Calculated properties

Formula	Symmetry	Case	Theory	Remark	Result	measured
cubic Ca6 Hf1 O8	Fm-3m, No. 225	Na substitutional on Ca (Na_{Ca})	r²SCAN, against HSE06's band edges	-	defect's acceptor level, above the valence-band top 1.09 eV; defect's deepest level, from the nearer band edge 1.09 eV	-
scheelite-type BaWO4	I41/a	-	derived from HSE06, and from the study of self-trapping (r²SCAN, with the carrier's self-interaction removed), with any spin-orbit correction	-	calculated band gap, with any spin-orbit shift, less the depth of the self-trapped electron's level 3.87 eV	-
rhombohedral La3 Pt2	R-3, No. 148	(10-11) facet	r²SCAN	-	adsorption energy of CO by r2SCAN -2.81 eV	-
monoclinic Ac5 Te7	C2/m, No. 12	(11-1) facet	r²SCAN+rVV10	-	surface energy 0.67 J/m2	-
hexagonal Pt2 Sn3	P63/mmc, No. 194	neutral vacancy on the Sn sublattice (V_{Sn})	r²SCAN	-	change of the net moment by a vacancy 0.00 μB	-
orthorhombic Ag1 Ga5 Se8	Amm2, No. 38	-	the study of doping limits (r²SCAN+rVV10, against HSE06's band edges)	-	n-type doping limit below the conduction-band bottom 0.35 eV; p-type doping limit above the valence-band top 0.04 eV	-
monoclinic Ga4 La3 Nd1 O12	Pm, No. 6	-	HSE06 with spin-orbit coupling where it matters, over all directions	without spin-orbit coupling	mean electron effective mass 0.47 m_e	-
YAl2Ge2	P-3m1	-	r²SCAN	-	formation energy -0.49 eV/atom	-
Ga2GeTe	I-42d	start: r²SCAN	G0W0 from r²SCAN	-	least direct gap by G0W0 from r2SCAN 1.18 eV; excess of the least direct gap over the band gap by G0W0 from r2SCAN 0.00 eV	-
Zr2CdAl	P4/mmm	(001) surface	r²SCAN	-	surface energy 1.76 J/m2	-
monoclinic Rb2 Se3 Zr1	C2/c, No. 15	-	r²SCAN+rVV10	-	density 4.07 g/cm³; energy above competing phases -60 meV/atom; cohesive energy 4.21 eV/atom	-
ScSbS3	Pnma	-	r²SCAN+rVV10	-	binding energy of a hydrogen-like donor 19.4 meV; orbital radius of a hydrogen-like donor 15.4 Å; static permittivity that screens a point charge 23.6	-
tetragonal Ga3 Mn5	P4/mmm, No. 123	-	r²SCAN	-	volume 14.0 Å³/atom	-
tetragonal Fe1 Pd8	I4/mmm, No. 139	(301) facet	RPBE	-	adsorption energy of H by RPBE -0.44 eV; adsorption energy of S by RPBE -1.233 eV; adsorption energy of H less that of S by RPBE 0.79 eV	-
rhombohedral F48 Mo8 W1 Y7	R-3, No. 148	-	r²SCAN+U	-	shear modulus 14 GPa; Young's modulus 27 GPa	-
alpha-barium pentafluoroaluminate	-	-	DD-r²SCANH with spin-orbit coupling	-	calculated band gap 13.54 eV	-
cubic As1 Te1	Fm-3m, No. 225	-	r²SCAN+rVV10	-	density 6.63 g/cm³; energy above competing phases 125 meV/atom; cohesive energy 2.66 eV/atom; states at Fermi level 0.48 per eV per atom	-
MgGeSb2	I-42d	(116) surface	r²SCAN+rVV10	-	surface energy 0.62 J/m2	-
rhombohedral Ga1 Rh3 Sc2	R-3m, No. 166	-	r²SCAN	-	volume 16.2 Å³/atom	-
monoclinic barium iridate (BaIrO3)	C2/c, No. 15	-	r²SCAN+rVV10	the magnetic order is undecided	net magnetic moment 0.19 μB/atom	BaIrO3 (9-layer polytype, C2/m): saturation moment per atom 0.006 μB (5 K, magnetisation)
Na3La9O3(BO3)8	P-62m	-	DD-RSH-CAM with spin-orbit coupling	-	calculated excess of the least direct gap over the band gap by DD-RSH-CAM 0.00 eV	-
D03 Ta3W	-	-	r²SCAN+rVV10	-	volume 17.2 Å³/atom	-
monoclinic Ni1 Sc2 Si3	P21/m, No. 11	-	r²SCAN	-	density 4.23 g/cm³; energy above competing phases 87 meV/atom; cohesive energy 5.17 eV/atom; states at Fermi level 0.41 per eV per atom	-
tetragonal Ge2 La1 Mg6	P4/mmm, No. 123	-	r²SCAN	-	bulk modulus 52 GPa	-
orthorhombic I1 La5 Sb4	Immm, No. 71	(001) facet	r²SCAN+rVV10	-	work function 2.11 eV	-
D019 Fe3Ga	-	(0001) facet	r²SCAN	-	work function 4.80 eV	-
ThMgPb	I4/mmm	(112) surface	r²SCAN	-	surface energy 0.92 J/m2	-
pyrite platinum diphosphide	-	-	r²SCAN+rVV10	-	formation energy -0.80 eV/atom	-
rhombohedral Sb3 Sc4 Se1	R-3m, No. 166	(01-18) facet	r²SCAN+rVV10	-	work function 3.88 eV	-
cubic Au1 Hf1 Ni4	F-43m, No. 216	-	r²SCAN	-	shear modulus 98 GPa; Young's modulus 255 GPa	-
tetragonal Al1 N2 Ti1	P4/mmm, No. 123	-	r²SCAN	-	volume 9.0 Å³/atom	-
beta-NaFeO2-type magnesium tin nitride	-	-	r²SCAN	-	volume 13.9 Å³/atom	-